* V2CSi [R-3m, No. 166], N substitutional on C, N doping level: 25%: r2SCAN meta-GGA density of electronic states g(E) within roughly 0.4 eV on either side of the Fermi level 0.883 states/eV per atom
* InGaS2 [P63mc]: PET-OMat-S+D3(BJ) (machine-learned potential) mean atomic volume 23.8 Å³/atom
* Zr2HfN3(10-10) surface [P-3m1, No. 164], 5.6 Å thin film: r2SCAN meta-GGA (remark: doubtful: it includes the strain energy of another functional's geometry) surface energy γ 2.58 J m-2
* In2Sc2YN5(010) surface [Immm, No. 71], 7.0 Å thin film: DFT (PBE) VBM depth below vacuum 3.97 eV
* ordered Mg0.5Zn0.5Se(11-20) surface [R3m, No. 160], 8.3 Å thin film: DFT (PBE) calculated minimum vertical band gap 2.231 eV
* WNbTaSe6 [Cm, No. 8]: r2SCAN+D3(BJ)-ATM (remark: doubtful: the average over energy may be far from the value at the Fermi level itself, and can even change the other way) density of electronic states g(E) within roughly 0.4 eV on either side of the Fermi level 0.332 states/eV per atom
* ordered Cd0.5Zn0.5Te(11-20) surface [P3m1, No. 156], 9.0 Å thin film: DFT (PBE) average nearest-neighbor distance ⟨dNN⟩ 2.683 Å, geometric slab thickness excluding atomic radii 7.489 Å, min. internuclear distance 2.606 Å
* NiRhAs(100) surface [P4/nmm, No. 129], 8.9 Å thin film: DFT (PBEsol) average nearest-neighbor distance ⟨dNN⟩ 2.351 Å, geometric slab thickness excluding atomic radii 7.195 Å, min. internuclear distance 2.320 Å
* SrLaGaO4 [I4mm], neutral Sr-on-La antisite, 35-atom cell, from the pure elements: MACE-MPA-0 (machine-learned potential) E_form 2.32 eV
* WCrB2(010) surface [Amm2, No. 38], 7.6 Å thin film: DFT-LDA (remark: doubtful) surface energy γ 4.42 J m-2
* HAlO2, neutral O vacancy (4-fold site) in a sheet, supercell size: 32 atoms: HSE06 hybrid DFT calculated largest spacing between adjacent energy levels near the Fermi level 3.034 eV, calculated highest occupied to lowest unoccupied eigenvalue gap 2.775 eV
* PdPtGeSi(001) surface [P2_1/m, No. 11], 6.1 Å thin film: DFT (PBEsol) calculated bandgap 0.00 eV
* Ca2OsH6 [Fm-3m], (111) surface, 8.3 Å film: PBE0@PBE calculated minimum vertical band gap 4.590 eV
* Cd2CaP2 [P-3m1, No. 164]: DFT (PBE) calculated minimum vertical band gap 0.870 eV; vs lab value: band gap 1.58 eV (powder, photoluminescence)
* V2Hf2CN3(010) surface [C2/m, No. 12], 4.6 Å thin film: r2SCAN meta-GGA density of electronic states g(E) within roughly 0.2 eV on either side of the Fermi level 0.679 states/eV per atom
* TaTiCN [R3m, No. 160], Nb substitutional on Ta, 1/7 substitution: r2SCAN+D3(BJ)-ATM density of electronic states g(E) within roughly 0.4 eV on either side of the Fermi level 0.314 states/eV per atom
* Ge2Sb2Te5(010) surface [Cm, No. 8], 6.0 Å thin film: PBE+rVV10L (remark: doubtful: it includes the strain energy of another functional's geometry) surface energy γ 0.24 J m-2
* Sn3ZrHfS5Se5 [P3m1, No. 156]: PBE+D3(BJ) mean atomic volume 23.6 Å³/atom
* Ta2MgO6(001) surface [P4_2/mnm, No. 136], 18.5 Å thin film: DFT-LDA electron affinity (EA) 5.17 eV
* Sc2InN3 [Immm], Ge substituting for N (site 1 of 2), 1 in 15: r2SCAN meta-GGA M_tot per cell 1 μB, maximum local spin moment 0.224 μB
* Ag2S [Pn-3m, No. 224]: DFT-LDA mean atomic volume 24.7 Å³/atom; vs lab value: Ag2S (P21/c): volume 18.95 Å³/atom (diffraction)
* MoWSe2Te2 [P3m1, No. 156], Bi substitutional on Te (next to 3 W), 1/8 substitution: TASK (remark: doubtful: the moment doesn't fit the electron count, so bands are partly filled on this k-mesh) M_tot per cell 0.875 μB, maximum local spin moment 0.135 μB
* C15 Zn2Zr, Ti substitutional on Zr, 1/8 substitution: DFT (PBEsol) energy of substitution 0.40 eV
* Zn2Hg3SeTe4(11-20) surface [R3m, No. 160], 8.8 Å thin film: DFT-LDA calculated minimum vertical band gap 1.087 eV
* Al3In2P2As3 [R3m, No. 160], neutral In-on-As antisite (site 1 of 3), supercell size: 30 atoms: DFT (PBEsol) calculated highest occupied to lowest unoccupied eigenvalue gap 0.000 eV
* Pd2Te2SeS [Pm, No. 6]: DFT (PBE) unit-cell edge length a 4.959 Å, lattice parameter b 3.910 Å, c-axis lattice parameter 6.769 Å
* PtNi2Fe [P4/mmm, No. 123]: DFT (PBEsol) density of electronic states g(E) within roughly 0.4 eV on either side of the Fermi level 0.895 states/eV per atom, electron spin polarization in an energy window around EF -54.82 %, maximum local spin moment 3.035 μB, mixing energy relative to FeNi3 and FePt3 in the Pm-3m structure -40.86 meV per atom
* Nb2Zr2Hf2C3N3 [Pm, No. 6]: DFT (PBEsol) mean atomic volume 11.6 Å³/atom
* rock-salt CaO(001) surface, 14.2 Å thin film: MACE-MPA-0+D3(BJ) (machine-learned potential) surface energy γ 1.03 J m-2; vs lab value: CaO (Fm-3m): mean surface energy 1.37 J/m² (296 K, surface enthalpy from heat of dissolution of powder, heat of solution calorimetry)
* ZrW2TaS8 [Pmm2, No. 25]: PBE+D3(BJ) density of electronic states g(E) within roughly 0.4 eV on either side of the Fermi level 0.461 states/eV per atom
* GaInNSb [P3m1, No. 156]: PBE+D4 calculated bandgap 0.00 eV
* SnSe2 [Fd-3m]: HSE06@PBE calculated bandgap 0.94 eV; vs lab value: SnSe2 (1T layered hexagonal (trigonal), P-3m1): band gap 1.21 eV (77.6 K, scanning tunneling spectroscopy)